Computed values

Q: What does SCC-DFTB+LJ (tight binding) give for C<sub>18</sub>H<sub>10</sub>S<sub>4</sub> (P-1, no. 2) (under 4 GPa)?
A: The electron effective mass is 1.13 mₑ.

Task: estimate the HISS+SOC result for C<sub>13</sub>H<sub>9</sub>BrN<sub>2</sub>O<sub>2</sub>Te (P2<sub>1</sub>/c, no. 14) (remark: doubtful).
Answer: electron effective mass 3.65 mₑ

Q: What does rev-vdW-DF2 give for IBr<sub>3</sub> (P-1, no. 2) (under 4 GPa) (remark: doubtful)?
A: The electron effective mass is 0.20 mₑ.

Task: estimate the hybrid DFT (HSE06) result for lanthanum lutetium aluminum oxide (LaLuAl<sub>2</sub>O<sub>6</sub>) (P4/mmm, no. 123).
Answer: electron effective mass 0.45 mₑ

Task: estimate the optB88-vdW result for strontium lead hydride (Sr<sub>2</sub>PbH<sub>8</sub>) (C2/m, no. 12).
Answer: electron effective mass 0.62 mₑ

Task: estimate the DFT (LDA) result for barium thallium niobium oxide (Ba<sub>2</sub>TlNbO<sub>6</sub>) (R-3, no. 148) (uniaxial strain ∥ [0001]: +0.8%).
Answer: electron effective mass 0.35 mₑ

Task: estimate the DFT (r2SCAN) result for barium bismuth tantalum oxide (Ba<sub>2</sub>BiTaO<sub>6</sub>) (C2/m, no. 12) ([010] axis strained by -4.5%, remaining dimensions unchanged).
Answer: electron effective mass 0.49 mₑ

Task: estimate the DFT (r2SCAN) result for Tl2FeSe2 (Ibam) (remark: not the ground state).
Answer: electron effective mass 0.97 mₑ

Q: What does DFT (r2SCAN) give for NaHg2AlS4 (I-42m)?
A: The electron effective mass is 0.18 mₑ.

Task: estimate the hybrid DFT (HSE06) result for zinc oxide (ZnO) ((10-10)-plane biaxial strain: +2.4%).
Answer: electron effective mass 0.24 mₑ
Experiment gives unstrained ZnO (P63mc) an electron mass of 0.3 m_e.

Q: What does r2SCAN+D3(BJ)+SOC give for C20H16Br2 (P-1) (at 3 GPa)?
A: The electron effective mass is 1.21 mₑ.

Q: What does DFT (PBEsol) give for strontium tungsten oxide (SrWO<sub>4</sub>) (P2/c, no. 13) (uniaxial strain ∥ [001]: +1.5%) (remark: doubtful)?
A: The electron effective mass is 2.46 mₑ.

Q: What does DFT (r2SCAN) give for Sc<sub>2</sub>C<sub>3</sub>N<sub>6</sub> (R-3c, no. 167) (under 2.5 GPa)?
A: The electron effective mass is 1.64 mₑ.

Task: estimate the PBEsol+D3(BJ) result for Sr<sub>4</sub>PBiS (I4mm, no. 107) (under 2 GPa).
Answer: electron effective mass 0.09 mₑ

Task: estimate the r2SCAN+rVV10 result for CO2 (R-3c) (at 1 GPa).
Answer: electron effective mass 0.70 mₑ

Task: estimate the DFT (PBEsol) result for CaAsO3 (R-3).
Answer: electron effective mass 0.43 mₑ

Q: What does vdW-DF-C09 give for Ge<sub>6</sub>H<sub>22</sub>N<sub>2</sub>O<sub>6</sub>P<sub>2</sub> (P2<sub>1</sub>/c, no. 14)?
A: The electron effective mass is 0.94 mₑ.

Task: estimate the rVV10 result for C<sub>6</sub>H<sub>6</sub>N<sub>4</sub>O<sub>2</sub> (P-1, no. 2) (remark: doubtful: the cell isn't fully relaxed).
Answer: electron effective mass 2.77 mₑ

Q: What does SOGGA11 give for TiSOCl6 (P-1) (-3% biaxial strain in the (001) plane)?
A: The electron effective mass is 3.25 mₑ.

Q: What does DFT (LDA) give for lithium copper chloride (Li<sub>2</sub>CuCl<sub>3</sub>) (I4/mmm, no. 139)?
A: The electron effective mass is 0.38 mₑ.

Q: What does rSCAN give for InAsO<sub>4</sub> (P2<sub>1</sub>/c, no. 14)?
A: The electron effective mass is 0.23 mₑ.

Q: What does vdW-DF2 give for HfSSe (C2/m, no. 12) (under 1.5 GPa)?
A: The electron effective mass is 0.53 mₑ.

Task: estimate the DFT (r2SCAN) result for HgZn3Se3Te (Imm2).
Answer: electron effective mass 0.08 mₑ

Task: estimate the optPBE-vdW result for C<sub>2</sub>P<sub>4</sub>O<sub>4</sub>Se<sub>3</sub> (C2/c, no. 15) (remark: doubtful).
Answer: electron effective mass 1.02 mₑ

Q: What does HSE06+D3(BJ) give for C<sub>6</sub>H<sub>9</sub>N<sub>3</sub>S<sub>2</sub> (P2<sub>1</sub>, no. 4) ((001)-plane biaxial strain: -1.5%) (remark: doubtful: the cell isn't fully relaxed)?
A: The electron effective mass is 1.64 mₑ.

Task: estimate the hybrid DFT (HSE06) result for LiICl<sub>2</sub> (P6<sub>3</sub>/mmc, no. 194) (under 0.5 GPa).
Answer: electron effective mass 0.52 mₑ

Task: estimate the WC result for AlB<sub>2</sub>P<sub>2</sub>Sb (P3m1, no. 156).
Answer: electron effective mass 0.36 mₑ

Q: What does rev-vdW-DF2 give for N (P-1, no. 2)?
A: The electron effective mass is 1.37 mₑ.

Q: What does DFT (r2SCAN) give for cesium rubidium copper antimonide (Cs<sub>4</sub>RbCuSb<sub>2</sub>) (R-3m, no. 166) (uniaxial strain ∥ [1-100]: +2%)?
A: The electron effective mass is 0.23 mₑ.

Q: What does DFT (r2SCAN) give for NaSrSb (P63/mmc)?
A: The electron effective mass is 0.13 mₑ.

Q: What does DFT (r2SCAN) give for SiO<sub>2</sub> (P6<sub>2</sub>22, no. 180) (uniaxial strain ∥ [0001]: -1.6%)?
A: The electron effective mass is 0.53 mₑ.
Experimentally, SiO2 (amorphous) has an electron mass of 0.5 m_e (film, tunnelling effective mass, thermally grown thin oxide, Fowler-Nordheim tunnelling).

Q: What does hybrid DFT (HSE06) give for lithium lutetium niobium oxide (LiLu<sub>2</sub>NbO<sub>6</sub>) (P2<sub>1</sub>/c, no. 14)?
A: The electron effective mass is 1.26 mₑ.